Calculated properties

formula; space group; case; method; remark; result; expt.
hexagonal InAlO3; #194; -; r2SCAN; doubtful: it includes the strain energy of another functional's geometry; formation energy -2.59 eV per atom; -
monoclinic HfO2; #14; -; PBEsol; -; bulk modulus 196 GPa; bulk modulus 195 GPa (X-ray diffraction under pressure)
BaSnN3; Pm-3m; -; PW91; -; computed energy band gap 0.00 eV; -
NiSe; P42/mmc; +3% uniaxial strain along [001], other dimensions held; r2SCAN; -; "⟨vF⟩ 1.485 10⁵ m/s; energy relative to the unstrained structure 9.603 meV atom⁻¹; σ_uniaxial (tensile > 0) 5.486 GPa"; -
CrMoRu6; Pmm2; -; PET-OMat-S (machine-learned potential); without LO-TO splitting; highest-frequency Γ mode without LO–TO splitting 234 1/cm; -
hexagonal Sc2MnO3S; #187; -; PBEsol; doubtful; average volume per atom 15.1 A^3/atom; -
cubic Au3Cd; #221; -; PBE; -; average volume per atom 18.7 A^3/atom; Au3Cd (P4/mmm): volume 17.46 Å³/atom (diffraction)
trigonal WVS3Se; #156; uniaxially strained by +1% along [11-20]; LDA; -; net magnetization 0.11 Bohr magnetons per atom; -
monoclinic Hg2Zn2STe3; #6; -; PBEsol; -; average volume per atom 28.8 A^3/atom; -
ZrH2; I4/mmm; on the lattice of TiH2; PBE; -; "average distance from each atom to its closest neighbor 1.915 Å; mean distance d_avg of the 8 nearest atoms from the Zr site 1.915 Å"; -
trigonal Fe3Co2Mn; #164; (0001) plane strained biaxially by +1.5%, remaining dimensions unchanged; PBEsol; -; net magnetization 2.12 Bohr magnetons per atom; -
monoclinic Hg2ZnSSe2; #8; -; Stillinger-Weber (force field); -; "G_VRH 23.44 GPa; modulus of elasticity (Hill average) 62.50 GPa; Poisson's ratio from the Hill-averaged bulk and shear moduli 0.333; longitudinal sound velocity vl (polycrystalline) 3.607 km s⁻¹; transverse elastic wave velocity in the polycrystal 1.804 km s⁻¹; θD^el 205.4 K"; -
orthorhombic Si2N2O; #44; -; HSE06; -; computed Eg^dir 6.225 eV; -
orthorhombic WCo7; #25; in the unit cell of FeCo7; LDA; -; "average DOS within approximately ±0.2 eV of the Fermi level 1.109 states/eV per atom; spin polarization near the Fermi level -19.36 %; highest spin magnetic moment among all atomic sites 1.543 Bohr magnetons"; -
TiSTe; -; sheet, +3% uniaxial strain along a shortest lattice vector; r2SCAN; -; "energy relative to the unstrained structure 6.189 meV atom⁻¹; in-plane uniaxial stress (+ tensile, − compressive) 1.758 N/m"; -
rhombohedral Fe5CuSe6; #148; +1% equibiaxial strain in (0001); PBE; -; net magnetization 0.89 Bohr magnetons per atom; -
wurtzite GeC; -; input structure: wurtzite (B4); PET-MAD-S 1.6+D3(BJ) (machine-learned potential); -; "transverse elastic wave velocity in the polycrystal 4.990 km s⁻¹; θD^el 718.8 K"; -
Al2TaCo3; Cm; -; PET-OMat-S (machine-learned potential); -; frequency of the lowest Γ-point optical mode (negative values denote imaginary frequencies) 95.68 1/cm; -
A15 Nb3Si; -; -; r2SCAN; doubtful; DOS at EF 1.215 states/eV per atom; -
tetragonal Sc2YN3; #139; -; PBEsol; -; "calculated density 4.961 g/cm3; average distance from each atom to its closest neighbor 2.215 Å; a-axis lattice constant 3.274 Å; lattice constant c 13.79 Å; mean distance d_avg of the 6 nearest atoms from the Y site 2.335 Å"; -
hexagonal CrVS4; #187; -; r2SCAN; -; net magnetization 0.16 Bohr magnetons per atom; -
monoclinic TaNbO5; #10; -1.5% equibiaxial strain in (010); PBEsol; -; average volume per atom 12.0 A^3/atom; -
tetragonal W2Ni; #139; -; PBEsol; without LO-TO splitting; highest-frequency Γ mode without LO–TO splitting 159 1/cm; -
B20 CoSi; -; -; MACE-MPA-0+D3(BJ) (machine-learned potential); without LO-TO splitting; highest-frequency Γ mode without LO–TO splitting 441 1/cm; highest zone-centre phonon 420 cm⁻¹ (single crystal, infrared reflectivity)